compound & space group & method & energy of formation [eV/atom] & measured \\
\hline
Si & P42/mnm & r²SCAN & 0.14 & - \\
ZrTiTe & P4/nmm & r2SCAN+D4 & -0.63 & - \\
CuV2O6 & P-1 & r2SCAN+U & -2.00 & - \\
zinc-blende MnO & - & HSE & -1.92 & MnO (Fm-3m): formation enthalpy -385.2 kJ/mol, or -1.996 eV/atom (powder, tabulated thermochemical value) \\